Within PBEsol, Sc₂O₃ (space group R-3c) (uniaxial [0001] strain of +2%) is found to have a static k value of 21.0. Experiment gives unstrained Sc2O3 (Ia-3) a static permittivity of 14.